{"compound": "PbTiCl3I3", "system": "sheet, +1.6% biaxial strain in its plane", "method": "PW91", "remark": "doubtful", "ionization energy [eV]": 6.2}
{"compound": "Al₂InN₃", "space_group": "P3̄m1", "method": "PET-OMat-S (machine-learned potential)", "shear modulus (Hill average) [GPa]": 129.9, "Young's modulus (Hill average) [GPa]": 320.4, "elastic constant C11 [GPa]": 407.3, "elastic constant C12 [GPa]": 140.7, "elastic constant C13 [GPa]": 57.75, "elastic constant C33 [GPa]": 471.8}
{"compound": "KTlBr₂", "space_group": "P3̄m1", "method": "PBE", "elastic Debye temperature [K]": 119.9}
{"compound": "FePd₆Au", "space_group": "P4/mmm", "method": "PBE", "lattice constant a [Å]": 3.950, "lattice constant c [Å]": 7.842, "density [g/cm³]": 12.10, "mean distance to the nearest neighbour [Å]": 2.736, "shortest distance from Pd to its first shell of neighbours [Å]": 2.717, "longest distance from Pd to its first shell of neighbours [Å]": 2.851}
{"compound": "rutile tin dioxide", "space_group": "P4₂/mnm", "system": "+3% biaxial strain in the (001) plane", "method": "rigid-ion Morse (force field)", "remark": "without LO-TO splitting", "top optical phonon [cm-1]": 791, "measured": "unstrained SnO2 (rutile (cassiterite), P42/mnm): highest zone-centre phonon = 773 cm⁻¹ (Raman)"}
{"compound": "Ti₂WNbRu₄", "space_group": "Pmmm", "method": "AM05", "volume [Å³/atom]": 14}
{"compound": "Fe2SiP", "space_group": "Pmc21", "system": "spins alternating (001) planes", "method": "r2SCAN", "remark": "doubtful: it includes the strain energy of another functional's geometry", "energy relative to the ferromagnetic start [meV per Fe atom]": -11.93}
{"compound": "B₆N₅P", "space_group": "P6̄2m", "method": "HSE06@PBE", "computed smallest direct gap [eV]": 1.871}
{"compound": "Li₂TaNbO₆", "space_group": "P4/m", "method": "r2SCAN", "energy of formation [eV/atom]": -2.8}
{"compound": "PbTiCSn", "space_group": "Pmm2", "system": "at 3 GPa", "method": "PBEsol", "density of states within about 0.2 eV of the Fermi level [states/eV per atom]": 0.559}
{"compound": "K2Sn2AsSb", "space_group": "P3m1", "system": "+2% uniaxial strain along [1-100]", "method": "LDA", "remark": "doubtful: the gap is so narrow that the bands may be inverted", "hole mass (harmonic mean over directions) [m_e]": 0.298}
{"compound": "CaPbF₄", "space_group": "R3̄m", "system": "+1% biaxial strain in the (0001) plane", "method": "PBEsol", "lattice constant a [Å]": 4.051, "lattice constant c [Å]": 19.43, "density [g/cm³]": 5.832, "mean distance to the nearest neighbour [Å]": 2.389, "shortest distance from Ca to its first shell of neighbours [Å]": 2.314, "longest distance from Ca to its first shell of neighbours [Å]": 2.440}
{"compound": "YScAlN₃", "space_group": "P3m1", "method": "PBEsol", "energy of formation [eV/atom]": -1.6}
{"compound": "Hf₄P₂Se₃SCl₂", "system": "two-dimensional structure", "method": "PBEsol", "remark": "doubtful", "electron affinity [eV]": 5.1}
{"compound": "Co₂Ni₃Si₁₀", "space_group": "C2/m", "system": "+2% biaxial strain in the (001) plane", "method": "GFN1-xTB (tight binding)", "energy relative to the unstrained cell [meV/atom]": 3.695, "mean in-plane stress, positive in tension [GPa]": 1.982}
{"compound": "BaZrO₃ (barium zirconate)", "space_group": "Cmmm", "system": "on the lattice of PbZrO3", "method": "PBEsol", "computed smallest direct gap [eV]": 3.264, "measured": "unstrained BaZrO3 (cubic perovskite, Pm-3m): smallest direct gap = 5.3 eV (Γ-Γ)"}
{"compound": "Li₈ZrO₆", "space_group": "R3̄", "method": "PBE0@PBE", "computed band gap [eV]": 7.7}
{"compound": "InGaNSb", "space_group": "Pmm2", "method": "MACE-MPA-0 (machine-learned potential)", "remark": "doubtful: it relaxed to a cell whose proportions differ from the given one's by over 8%", "shear modulus (Hill average) [GPa]": 13.36, "Young's modulus (Hill average) [GPa]": 37.18}
{"compound": "ZrTiO₄ (zirconium titanate)", "space_group": "P2₁2₁2", "system": "-1.5% biaxial strain in the (010) plane", "method": "rigid-ion Morse (force field)", "energy relative to the unstrained cell [meV/atom]": 7.124, "mean in-plane stress, positive in tension [GPa]": -6.755}
{"compound": "CuInF₄", "space_group": "R3̄m", "method": "SevenNet-0 (machine-learned potential)", "elastic constant C11 [GPa]": 127.2, "elastic constant C12 [GPa]": 85.63, "elastic constant C13 [GPa]": 71.37, "elastic constant C33 [GPa]": 103.9, "elastic constant C44 [GPa]": -20.34}
{"compound": "stannite-type silver zinc tin sulfide", "system": "+0.75% biaxial strain in the (110) plane", "method": "optB88-vdW", "volume [Å³/atom]": 24}
{"compound": "rhombohedral BaTiO3", "space_group": "R3m", "method": "PBE", "remark": "without LO-TO splitting", "top optical phonon [cm-1]": 541, "measured": "highest zone-centre phonon = 522 cm⁻¹ (single crystal, Raman scattering)"}
{"compound": "ScCrO₃ (scandium chromite)", "space_group": "R3c", "system": "spins alternating (10-10) planes", "method": "PBE", "net moment [μB/atom]": 0.0}
{"compound": "diamond-cubic germanium", "space_group": "Fd3̄m", "method": "PBE", "bulk modulus [GPa]": 61, "measured": "bulk modulus = 77 GPa (experimental reference value)"}
{"compound": "K₂CuCl₄", "space_group": "P4/mmm", "system": "on the lattice of K2PdCl4", "method": "r2SCAN", "mean distance to the nearest neighbour [Å]": 2.548, "mean distance from the Cu site to its 4 nearest neighbours [Å]": 2.272}
{"compound": "GdGa₃O₆", "space_group": "Cm", "method": "MACE-MPA-0+D3(BJ) (machine-learned potential)", "remark": "without LO-TO splitting", "top optical phonon [cm-1]": 686}
{"compound": "ZrHfSiO₆", "space_group": "P2", "system": "+4.5% uniaxial strain along [010], other dimensions held", "method": "PBEsol", "mean electron mass [m_e]": 0.66}
{"compound": "KAlGeO₄", "space_group": "P31c", "method": "PBEsol", "volume [Å³/atom]": 15}
{"compound": "SnSi₃", "space_group": "P4̄m2", "method": "HSE06@PBE", "computed smallest direct gap [eV]": 0.985}
{"compound": "SnGeSi₂O₈", "space_group": "Cmm2", "method": "PBEsol", "computed band gap [eV]": 2.4}
{"compound": "wurtzite CdS", "space_group": "P63mc", "method": "GW (G0W0@PBE)", "computed band gap [eV]": 2.0, "measured": "band gap = 2.45 eV (298 K)"}
{"compound": "Hf₃Ru₂", "space_group": "P6₃/m", "method": "PBE", "lowest optical phonon at the zone centre (negative if imaginary) [cm⁻¹]": 55.80}